Simulation summary

## 1T-HfSe2 in P-3m1, -1.5% uniaxial strain along [11-20]
r2SCAN+D3(BJ) results
remark: without LO-TO splitting
highest phonon wavenumber at q = 0 (without LO–TO splitting): 226 1/cm

## Pb4AsI5 in C2/m, No. 12
PBEsol results
remark: without LO-TO splitting
highest phonon wavenumber at q = 0 (without LO–TO splitting): 146 1/cm

## KNaS in Pnma, No. 62, in the unit cell of KCuS
HSE06 results
remark: without LO-TO splitting
highest phonon wavenumber at q = 0 (without LO–TO splitting): 400 1/cm

## MoNi3 in Pmmm, No. 47, in the unit cell of MoPt3
PBEsol results
remark: without LO-TO splitting
highest phonon wavenumber at q = 0 (without LO–TO splitting): 151 1/cm

## V2Co3 in I4/mmm, at 8 GPa
SevenNet-l3i5 (machine-learned potential) results
remark: without LO-TO splitting
highest phonon wavenumber at q = 0 (without LO–TO splitting): 311 1/cm

## Mo3Cr in Immm
r2SCAN results
remark: without LO-TO splitting
highest phonon wavenumber at q = 0 (without LO–TO splitting): 285 1/cm

## Sr3Li2Mg2P4 in P-3m1
PBEsol results
remark: without LO-TO splitting
highest phonon wavenumber at q = 0 (without LO–TO splitting): 425 1/cm

## Li2AcAlSe3S in Cm
r2SCAN results
remark: without LO-TO splitting
highest phonon wavenumber at q = 0 (without LO–TO splitting): 432 1/cm

## Ti3Rh2Pt in P4/mmm, No. 123
PBEsol results
remark: without LO-TO splitting
highest phonon wavenumber at q = 0 (without LO–TO splitting): 284 1/cm

## SnZnSeTe in Pm
SevenNet-l3i5 (machine-learned potential) results
remark: without LO-TO splitting
highest phonon wavenumber at q = 0 (without LO–TO splitting): 203 1/cm

## K2TiNbO6 in Fm-3m, No. 225
PBEsol results
remark: without LO-TO splitting
highest phonon wavenumber at q = 0 (without LO–TO splitting): 823 1/cm

## Al3PAs2 in I-4m2, -0.8% biaxial strain in the (110) plane
r2SCAN results
remark: without LO-TO splitting
highest phonon wavenumber at q = 0 (without LO–TO splitting): 437 1/cm

## Na4H2O2BrCl in Pm, -1% uniaxial strain along [010]
r2SCAN results
remark: without LO-TO splitting
highest phonon wavenumber at q = 0 (without LO–TO splitting): 3769 1/cm

## stannite Cu2ZnSnS4, under uniaxial strain of +1.5% in the [100] direction
r2SCAN results
remark: without LO-TO splitting
highest phonon wavenumber at q = 0 (without LO–TO splitting): 347 1/cm
measured: unstrained Cu2ZnSnS4 (I-4): highest zone-centre phonon = 352 cm⁻¹ (single crystal, polarised Raman scattering)

## Au2HgSiS2Se2 in C2
r2SCAN results
remark: without LO-TO splitting
highest phonon wavenumber at q = 0 (without LO–TO splitting): 485 1/cm

## Cu2AgSn2 in P-3m1
PBEsol results
remark: without LO-TO splitting
highest phonon wavenumber at q = 0 (without LO–TO splitting): 174 1/cm

## Cs2Hg3Sn2S8 in P-1
HSE06 results
remark: without LO-TO splitting
highest phonon wavenumber at q = 0 (without LO–TO splitting): 365 1/cm

## Sr2CrNbO6 in C2/m, No. 12, under uniaxial strain of +1% in the [010] direction
r2SCAN results
remark: not the ground state; without LO-TO splitting
highest phonon wavenumber at q = 0 (without LO–TO splitting): 824 1/cm

## V2Fe in P-3m1, No. 164
PET-OMat-S (machine-learned potential) results
remark: without LO-TO splitting
highest phonon wavenumber at q = 0 (without LO–TO splitting): 303 1/cm

## AlSbAs2 in Cm, No. 8
r2SCAN results
remark: without LO-TO splitting
highest phonon wavenumber at q = 0 (without LO–TO splitting): 306 1/cm

## TaO in R-3m
HSE06 results
remark: without LO-TO splitting
highest phonon wavenumber at q = 0 (without LO–TO splitting): 367 1/cm

## RaCaSe2 in R-3m, No. 166
PBEsol results
remark: without LO-TO splitting
highest phonon wavenumber at q = 0 (without LO–TO splitting): 199 1/cm

## La2Sc3P4As in Imm2, No. 44, (010) biaxial strain, ε = +0.8%
CHGNet 0.3.0 (machine-learned potential) results
remark: without LO-TO splitting
highest phonon wavenumber at q = 0 (without LO–TO splitting): 247 1/cm

## CsK4Cl5 in Immm, on the lattice of CsRb4Cl5
PBEsol results
remark: without LO-TO splitting
highest phonon wavenumber at q = 0 (without LO–TO splitting): 156 1/cm

## Pb3SnSe4 in R-3m, No. 166, (0001) biaxial strain, ε = -3%
PBEsol results
remark: without LO-TO splitting
highest phonon wavenumber at q = 0 (without LO–TO splitting): 163 1/cm

## BaZn2PtAu in I4mm, No. 107
PBEsol results
remark: without LO-TO splitting
highest phonon wavenumber at q = 0 (without LO–TO splitting): 169 1/cm

## Zr3C2As in P63/mmc, No. 194
PBEsol results
remark: without LO-TO splitting
highest phonon wavenumber at q = 0 (without LO–TO splitting): 581 1/cm

## ZnHfN2 in I-42d, No. 122, (001) biaxial strain, ε = +1.6%
r2SCAN+D3(BJ) results
remark: without LO-TO splitting
highest phonon wavenumber at q = 0 (without LO–TO splitting): 749 1/cm

## ordered In0.4Ga0.2Al0.4P in I-4m2, No. 119, [110], [001] shear strain component = +2.25%
r2SCAN results
remark: without LO-TO splitting
highest phonon wavenumber at q = 0 (without LO–TO splitting): 443 1/cm

## CaPd3B in P4mm, No. 99
HSE06 results
remark: without LO-TO splitting
highest phonon wavenumber at q = 0 (without LO–TO splitting): 482 1/cm

## SrLaAgSe3 in Cmcm, No. 63
PBEsol results
remark: without LO-TO splitting
highest phonon wavenumber at q = 0 (without LO–TO splitting): 176 1/cm

## KAgPbF6 in P312
HSE06 results
remark: without LO-TO splitting
highest phonon wavenumber at q = 0 (without LO–TO splitting): 514 1/cm